Simulation summary

We ran GGA-PBE on InBAs2 [P-4m2] (biaxially strained by +4.5% in the (001) plane, cell otherwise fixed) (remark: without LO-TO splitting) and found that its ω_max(Γ) is 517 1/cm.

When W4Pt3 [I4mm] is calculated with PET-OMat-S (machine-learned potential) (remark: without LO-TO splitting), the ω_max(Γ) is 211 1/cm.

When a freestanding sheet of Sb2SeTe2 (under an in-plane biaxial strain of +2.4%) is calculated with GGA-PBEsol (remark: without LO-TO splitting), the ω_max(Γ) is 175 1/cm.

We ran GGA-PBEsol on Cd2STe [P3m1] (+3% biaxial strain in the (0001) plane, other dimensions held) (remark: without LO-TO splitting) and found that its ω_max(Γ) is 241 1/cm.

When caesium magnesium fluoride (CsMgF3) [Pm-3m] is calculated with GGA-PBE (remark: without LO-TO splitting), the ω_max(Γ) is 288 1/cm.

We ran PET-OMat-S (machine-learned potential) on AgIn [P4/mmm] (biaxially strained by +1.2% in the (001) plane) (remark: without LO-TO splitting) and found that its ω_max(Γ) is 113 1/cm.

We ran GGA-PBE on GaAlPSb [P3m1] (remark: without LO-TO splitting) and found that its ω_max(Γ) is 404 1/cm.

We ran r²SCAN on MgGeN2 [R3m] (+1.6% biaxial strain in the (0001) plane, other dimensions held) (remark: without LO-TO splitting) and found that its ω_max(Γ) is 817 1/cm.

When rutile germanium oxide is calculated with PET-MAD-S 1.6 (machine-learned potential) (remark: without LO-TO splitting), the ω_max(Γ) is 841 1/cm. Experimentally, GeO2 (P42/mnm) has a highest zone-centre phonon of 870 cm⁻¹ (rutile, single crystal, nonpolarized backscattering Raman).

When BiSbTe3 [Cc] is calculated with SevenNet-l3i5 (machine-learned potential) (remark: without LO-TO splitting), the ω_max(Γ) is 140 1/cm. In the lab, BiSbTe3 (alloy, R-3m) shows a highest zone-centre phonon of 155.5 cm⁻¹ (Raman).

When AuAgSc2 [Fm-3m] is calculated with MACE-MPA-0 (machine-learned potential) (remark: without LO-TO splitting), the ω_max(Γ) is 177 1/cm.

We ran GGA-PBEsol on rock-salt CdS [Fm-3m] (+1.5% biaxial strain in the (001) plane) (remark: without LO-TO splitting) and found that its ω_max(Γ) is 169 1/cm. As measured, CdS (F-43m) has a highest zone-centre phonon of 246 cm⁻¹ (film, 4.1 nm, 100 K, in situ resonant Raman).

We ran MACE-MPA-0 (machine-learned potential) on InAl2As3 [Cm] (remark: without LO-TO splitting) and found that its ω_max(Γ) is 344 1/cm.

When In4Ga2P3Sb3 [P3m1] is calculated with PET-MAD-S 1.6 (machine-learned potential) (remark: without LO-TO splitting), the ω_max(Γ) is 343 1/cm.

When CdPbS2 [P3m1] is calculated with PET-OMat-S (machine-learned potential) (remark: without LO-TO splitting), the ω_max(Γ) is 261 1/cm.

We ran PET-OMat-S (machine-learned potential) on ordered AlP0.5Sb0.5 [P-4m2] (-2.4% axial strain in the [100] direction) (remark: without LO-TO splitting) and found that its ω_max(Γ) is 385 1/cm.

When Fe3Co2Mn [Cmmm] is calculated with MACE-MPA-0 (machine-learned potential) (remark: without LO-TO splitting), the ω_max(Γ) is 262 1/cm.

We ran GGA-PBE on ordered In0.8Ga0.2Bi [I-4m2] (remark: without LO-TO splitting) and found that its ω_max(Γ) is 162 1/cm.

We ran PBE+D3 on GeSSe [P3m1] (remark: without LO-TO splitting) and found that its ω_max(Γ) is 350 1/cm.

When ordered Sn1.5Ge1.5N4 [P-6] is calculated with PET-OMAD-S+D3(BJ) (machine-learned potential) (remark: without LO-TO splitting), the ω_max(Γ) is 838 1/cm.

We ran GGA-PBEsol on Al3As2Sb [P3m1] (in the Ga3As2Sb lattice) (remark: without LO-TO splitting) and found that its ω_max(Γ) is 372 1/cm.

We ran PET-OMat-S (machine-learned potential) on HfZrV2O8 [P422] (remark: without LO-TO splitting) and found that its ω_max(Γ) is 727 1/cm.

When a sheet of In2TeSe (+2% biaxial strain in its plane) is calculated with PW91 (remark: without LO-TO splitting), the ω_max(Γ) is 195 1/cm.

When Mg4SSeTe2 [Pm] is calculated with SevenNet-0 (machine-learned potential) (remark: without LO-TO splitting), the ω_max(Γ) is 314 1/cm.

When CaGa2Sb2 [R-3m] is calculated with PET-MAD-S 1.6 (machine-learned potential) (remark: without LO-TO splitting), the ω_max(Γ) is 255 1/cm.

We ran r2SCAN+D4 on 2H-gallium monosulfide (remark: without LO-TO splitting) and found that its ω_max(Γ) is 366 1/cm. Experiment gives it a highest zone-centre phonon of 360.7 cm⁻¹ (β, 293 K, A1g, Raman-active modes, Raman scattering).

When InAlGa2O6 [Cm] is calculated with SevenNet-l3i5 (machine-learned potential) (remark: without LO-TO splitting), the ω_max(Γ) is 730 1/cm.

When a freestanding sheet of Sb2Se2Te (under an in-plane biaxial strain of +3%) is calculated with GGA-PBE (remark: without LO-TO splitting), the ω_max(Γ) is 174 1/cm.

When In2AlSb2As [P3m1] (biaxially strained by +2.4% in the (0001) plane, cell otherwise fixed) is calculated with PET-MAD-S 1.6 (machine-learned potential) (remark: without LO-TO splitting), the ω_max(Γ) is 336 1/cm.

When titanium orthosilicate (TiSiO4) [P-42_1m] is calculated with r2SCAN+D3(BJ)-ATM (remark: without LO-TO splitting), the ω_max(Γ) is 887 1/cm.

We ran PET-OMat-S (machine-learned potential) on anatase (titanium(IV) oxide) (remark: without LO-TO splitting) and found that its ω_max(Γ) is 606 1/cm. As measured, TiO2 (I41/amd) has a highest zone-centre phonon of 639 cm⁻¹ (anatase, powder, Raman).

When a freestanding sheet of SnSSe is calculated with LDA (remark: without LO-TO splitting), the ω_max(Γ) is 334 1/cm.